First-principles data

Ti-Ni-Sn compound TiNiSn (I-4m2, #119), niobium atom occupying a titanium lattice site, biaxial ε∥ = +0.75% on (001), 25% Nb by optB86b-vdW -> calculated widest gap near the Fermi level 0.533 eV, calculated gap between filled and empty levels 0.000 eV
Sr6GaN5 (strontium gallium nitride) (P6_3/mcm, #193), carbon atom occupying a nitrogen lattice site (3-fold site), 1-in-10 replacement by AM05 (remark: doubtful) -> calculated widest gap near the Fermi level 0.247 eV
Ge2Si (P3m1, #156), neutral antisite silicon on the germanium sublattice (site 8 of 8), 36-site supercell by HSE -> calculated widest gap near the Fermi level 1.067 eV, calculated gap between filled and empty levels 1.067 eV
LaNbO4 (I41/a), neutral O vacancy, 24-atom cell by SCAN -> calculated widest gap near the Fermi level 2.984 eV, calculated gap between filled and empty levels 1.371 eV; vs measured: LaNbO4 (C2/c): optical gap 4.35 eV (from a fit that allows for excitons, at an unstated temperature, by diffuse reflectance, on a powder)
B2SbAs (R3m, #160) by PBEsol0 -> calculated widest gap near the Fermi level 1.938 eV, calculated gap between filled and empty levels 1.938 eV
15R-SiC, neutral carbon vacancy (site 2 of 5), 40-site supercell by AM05 -> calculated widest gap near the Fermi level 0.851 eV, calculated gap between filled and empty levels 0.238 eV; vs measured: undoped SiC (15R, R3m): band gap 3.02 eV
H12CrN4Cl2I (C2/m, #12), neutral antisite iodine on the chlorine sublattice, 40-site supercell by DFT-LDA -> calculated widest gap near the Fermi level 1.909 eV, calculated gap between filled and empty levels 1.909 eV
ordered Sn0.5Ge0.5O2 (Cmmm, #65), neutral antisite tin on the germanium sublattice, 24-site supercell by HSE -> calculated widest gap near the Fermi level 3.190 eV, calculated gap between filled and empty levels 3.190 eV
ordered Ga0.75Al0.25P0.25As0.75 (Pm, #6), neutral antisite gallium on the phosphorus sublattice, 32-site supercell by PBE+D3 -> calculated widest gap near the Fermi level 0.469 eV, calculated gap between filled and empty levels 0.000 eV
MgZnO2 (R-3m) by HSE -> calculated widest gap near the Fermi level 4.459 eV, calculated gap between filled and empty levels 4.459 eV; vs measured: Mg0.5Zn0.5O (alloy): band gap 4.5 eV (film, metastable solid solution)
ordered Mg0.25Zn0.75O (P3m1, #156) by r²SCAN -> calculated widest gap near the Fermi level 1.670 eV, calculated gap between filled and empty levels 1.670 eV; vs measured: Mg0.25Zn0.75O (alloy, wurtzite, P63mc): band gap 3.8 eV (film, 300 K, optical absorption)
rock-salt LiCl (Fm-3m), neutral Cl vacancy, 54-atom cell by GGA-PBE -> calculated widest gap near the Fermi level 3.959 eV, calculated gap between filled and empty levels 0.826 eV; vs measured: undoped LiCl (NaCl structure, Fm-3m): band gap 9.5 eV (approximate value)
ordered LiTa0.5Nb0.5O3 (R3, #146), lead atom occupying a lithium lattice site (site 1 of 2), 1-in-8 replacement by GGA-PBE -> calculated widest gap near the Fermi level 2.172 eV, calculated gap between filled and empty levels 0.000 eV
LiInSe2 (lithium indium selenide) (Pna2_1, #33), neutral antisite lithium on the indium sublattice, 32-site supercell by r²SCAN (remark: doubtful: the moment doesn't fit the electron count, so bands are partly filled on this k-mesh) -> calculated widest gap near the Fermi level 2.033 eV, calculated gap between filled and empty levels 0.000 eV; vs measured: undoped LiInSe2 (Pna21): band gap 2.86 eV
Sn9Se16Cl2 (R3m, #160), widely separated impurity pair by r²SCAN+D3(BJ) -> calculated widest gap near the Fermi level 0.879 eV, calculated gap between filled and empty levels 0.000 eV
Zn6SSe5 (P3m1, #156), neutral selenium vacancy (site 5 of 5), 36-site supercell by HSE06@PBE -> calculated widest gap near the Fermi level 2.475 eV, calculated gap between filled and empty levels 2.475 eV
wurtzite GaN (P63mc), O substituting for N, under -0.75% of biaxial strain in the (0001) plane, 1 in 18 by r²SCAN -> calculated widest gap near the Fermi level 2.250 eV, calculated gap between filled and empty levels 0.000 eV; vs measured: undoped GaN (wurtzite, P63mc): band gap 3.4 eV (at Γ)
AlN (aluminum nitride), 2D form by GGA-PBE -> calculated widest gap near the Fermi level 2.901 eV, calculated gap between filled and empty levels 2.901 eV
Li2Cu2SeTe (P4mm), Bi substituting for Te, 1 in 4 by r²SCAN -> calculated widest gap near the Fermi level 0.604 eV, calculated gap between filled and empty levels 0.000 eV
ordered CdS0.75Se0.25 (P3m1, #156), neutral hydrogen in an interstitial position, 32-site supercell by GGA-PBE -> calculated widest gap near the Fermi level 0.892 eV, calculated gap between filled and empty levels 0.000 eV
2H-Si0.5Ge0.5, neutral antisite germanium on the silicon sublattice, 36-site supercell by PBE0@PBE -> calculated widest gap near the Fermi level 1.550 eV, calculated gap between filled and empty levels 1.550 eV; vs measured: Si0.5Ge0.5 (alloy, amorphous): optical gap 1.43 eV (film, hydrogenated a-Si,Ge:H, about 50 at.% Ge, magnetron sputtered, Tauc plot)
Ge3Si3N8 (Pm), neutral Ge vacancy (site 1 of 3), 28-atom cell by HSE (remark: doubtful: the moment doesn't fit the electron count, so bands are partly filled on this k-mesh) -> calculated widest gap near the Fermi level 2.649 eV, calculated gap between filled and empty levels 0.000 eV, net spin moment of the cell 3 μB, largest spin moment on one atom 0.717 μB
ordered Hf0.5Zr0.5O2 (Pc, #7) by B3LYP -> calculated widest gap near the Fermi level 5.737 eV, calculated gap between filled and empty levels 5.737 eV
AlF3 (aluminum fluoride) (Cmcm, #63), neutral fluorine vacancy (site 1 of 4), 24-site supercell by DFT-LDA -> calculated widest gap near the Fermi level 4.946 eV, calculated gap between filled and empty levels 0.755 eV; vs measured: undoped AlF3 (R-3c): band gap 11.0 eV (approximate value)
ordered AlAs0.5P0.5 (P-4m2, #115), neutral arsenic vacancy, 32-site supercell by DFT-LDA -> calculated widest gap near the Fermi level 0.346 eV, calculated gap between filled and empty levels 0.000 eV
ordered Cs2Hg0.5Cd0.5Te (R-3m, #166), -2% in-plane biaxial strain, (0001)-oriented (pseudocubic {111}) by HSE -> calculated widest gap near the Fermi level 2.269 eV, calculated gap between filled and empty levels 2.269 eV
ordered Hg0.25Zn0.75S (P-4m2, #115), neutral antisite sulfur on the mercury sublattice, +1.2% biaxial strain in the (001) plane of the ordered structure, 32-atom supercell by HSE06@PBE -> calculated widest gap near the Fermi level 1.905 eV, calculated gap between filled and empty levels 1.905 eV
ordered GaTe0.5Se0.5 (Cm, #8) by PBE+D3(BJ) -> calculated widest gap near the Fermi level 0.942 eV, calculated gap between filled and empty levels 0.942 eV; vs measured: GaTe0.5Se0.5 (alloy, monoclinic, C2/m): band gap 1.8 eV (nanostructure, photoluminescence)
beta-Ge3N4 by GGA-PBE -> calculated widest gap near the Fermi level 2.172 eV, calculated gap between filled and empty levels 2.172 eV
SiO2 (P6_322, #182) by PBE0@PBE -> calculated widest gap near the Fermi level 8.055 eV, calculated gap between filled and empty levels 8.055 eV; vs measured: SiO2 (quartz, P3121): band gap 9.0 eV (approximate)
ordered Hf0.5Ti0.5O2 (C2/m, #12) by HSEsol -> calculated widest gap near the Fermi level 5.093 eV, calculated gap between filled and empty levels 5.093 eV; vs measured: Hf0.5Ti0.5O2 (orthorhombic, Pbcn): optical gap 3.42 eV (nanostructure, nanocrystalline sputtered film, allowed indirect transition, optical transmission)
beta-Si3N4 by HSE -> calculated widest gap near the Fermi level 5.839 eV, calculated gap between filled and empty levels 5.839 eV; vs measured: Si3N4 (amorphous): band gap 5.0 eV (approximate value)